First-principles data

Crystal; Symmetry; Case; Theory; Remark; Result; experimental value
ScGe2TaO6; Fm-3m, cubic; at p = 3 GPa; TPSS; doubtful; directional harmonic mean hole mass ⟨1/mh*⟩⁻¹ 1.552 m_0; -
Sr2CaTa3O9; P4/mmm, tetragonal; -; DFT (PBE); doubtful; DOS within ~0.4 eV of EF 0.220 states/eV per atom; -
MgCdScGa3O8; R3m, rhombohedral; -; WC; doubtful: it includes the strain energy of another functional's geometry; E_form -2.22 eV atom⁻¹; -
β-trisilicon tetranitride; -; at p = 8 GPa; DFT (PBE); -; "cell length a 7.576 Å; cell length c 2.896 Å; theoretical density 3.236 g/cm^3; average nearest-neighbour interatomic distance 1.727 Å; shortest N nearest-neighbour distance 1.724 Å; longest N–X distance (X = first-shell neighbor) 1.730 Å"; Si3N4 (β, P63/m) at ambient pressure: a = 7.59, c = 2.92 Å (powder, X-ray and electron diffraction), density 3.19 g/cm³ (x-ray diffraction)
Ta6AlSnC4; P-6m2, hexagonal; -; DFT (PBEsol); -; E_form -0.56 eV atom⁻¹; -
Y5AlP6; P-6m2, hexagonal; -; PET-MAD-S 1.6+D3(BJ) (machine-learned potential); -; "stiffness matrix element C44 24.93 GPa; isotropic Poisson ratio (VRH) 0.388"; -
BiSbSeTe2; -; sheet, +3% uniaxial strain along a shortest lattice vector; DFT (PBE); -; calculated bandgap 0.59 eV; -
Ba2ZrTiO6; P4/mmm, tetragonal; -1.6% [110] uniaxial strain; rigid-ion Morse (force field); -; "strain energy Es 2.803 meV/atom; σ (uniaxial, tension positive) -4.074 GPa"; -
TiTaO4; P-421m, tetragonal; -1.5% isotropic strain within the (001) plane; DFT (PBEsol); -; net magnetization 0.15 μB per atom; -
Ge2AlTaO6; P4/mmm, tetragonal; -; DFT (PBEsol); without LO-TO splitting; ω_max(Γ) 807 cm⁻¹; -
InS; -; sheet; DFT (PBEsol); -; softest optical mode frequency at q = 0 (negative if unstable) 43.78 cm⁻¹; -
AgBiF4; R-3m; -; DFT (LDA); -; E_form -2.05 eV atom⁻¹; -
MoWS2Te2; P-6m2, hexagonal; -0.75% isotropic strain within the (0001) plane; PBE+D3(BJ); -; εzz (z normal to the (0001) plane) 0.281 %; -
Ti4MoCN4; Imm2; +1.5% uniaxial strain along [010]; DFT (PBE); -; "cell length a 3.006 Å; cell parameter along the b axis 4.334 Å; cell length c 15.17 Å; theoretical density 5.973 g/cm^3; average nearest-neighbour interatomic distance 2.123 Å; shortest Mo nearest-neighbour distance 2.160 Å"; -
Ti2CGe MAX phase; P63/mmc; -2.25% uniaxial strain along [0001], other dimensions held; DFT (PBEsol); -; "average nearest-neighbour interatomic distance 2.243 Å; shortest Ti nearest-neighbour distance 2.098 Å; longest Ti–X distance (X = first-shell neighbor) 2.098 Å"; -
MoSeTe; R3m; -; PBE+D3(BJ); -; "directional harmonic mean hole mass ⟨1/mh*⟩⁻¹ 1.062 m_0; arithmetic mean of the Voigt and Reuss shear moduli 39.37 GPa; modulus of elasticity (Hill average) 94.61 GPa; stiffness matrix element C11 159.2 GPa; stiffness matrix element C12 36.08 GPa"; -
Cd3SSe2; I4/mmm, tetragonal; -; DFT (PBEsol); -; mean atomic volume 21.6 Å³/atom; -
Hf2Zr2C3N; R-3m, rhombohedral; +1.2% isotropic strain within the (0001) plane; DFT (LDA); -; DOS within ~0.2 eV of EF 0.164 states/eV per atom; -
Pb3Sn2TiO9; Pm; +1.6% biaxial strain in the (001) plane; AM05; -; directional harmonic mean hole mass ⟨1/mh*⟩⁻¹ 0.807 m_0; -
SrCaPbTiO6; I-4, tetragonal; -; MACE-MPA-0 (machine-learned potential); without LO-TO splitting; ω_max(Γ) 714 cm⁻¹; -
Al5PAs3Sb; Cm, monoclinic; -; hybrid DFT (HSE06); -; calculated minimum direct energy gap 1.854 eV; -
Ca4PSbO; I4mm, tetragonal; -; DFT (PBEsol); -; mean atomic volume 23.2 Å³/atom; -
BiInSe2Te; -; sheet, +0.5% biaxial strain in its plane; revPBE+D3; doubtful; conduction band minimum below the vacuum level 4.77 eV; -
K2Sb4S7; C2/c, monoclinic; -; DFT (PBEsol); -; electron effective mass m* 0.63 m_0; -
platinum; -; -; DFT (PBEsol); -; "cell length a 3.916 Å; theoretical density 21.58 g/cm^3; average nearest-neighbour interatomic distance 2.769 Å"; a = 3.923 Å (fcc, 298 K, X-ray diffraction), density 21.45 g/cm³ (pure)
Sc4InGaN6; Pm; -; hybrid DFT (HSE06); -; calculated minimum direct energy gap 2.217 eV; -
ordered PdSe0.75S1.25; R3, rhombohedral; +1% isotropic strain within the (10-10) plane; DFT (r2SCAN); -; "strain energy Es 0.613 meV/atom; mean in-plane stress σ∥ (positive = tensile) 0.685 GPa"; -
CPb3; Pm, monoclinic; -3.6% strain along [100], no Poisson relaxation; DFT (PBE); -; DOS within ~0.4 eV of EF 0.363 states/eV per atom; -
tin ditelluride; Fd-3m, cubic; -; HSE03; -; calculated bandgap 0.00 eV; -
BaAlBO3F2; P-62c, hexagonal; +1.5% [0001] uniaxial strain; PET-OMAD-S+D3(BJ) (machine-learned potential); -; "strain energy Es 0.644 meV/atom; σ (uniaxial, tension positive) 1.180 GPa"; -
orthorhombic divanadium pentoxide; Pmmn, orthorhombic; +1.5% isotropic strain within the (100) plane; DFT (PBE); -; mean atomic volume 13.6 Å³/atom; unstrained V2O5 (Pmmn): volume 12.80 Å³/atom (292 K, diffraction)
Al3B3N5As; Amm2; -; DFT (LDA); -; electron effective mass m* 0.44 m_0; -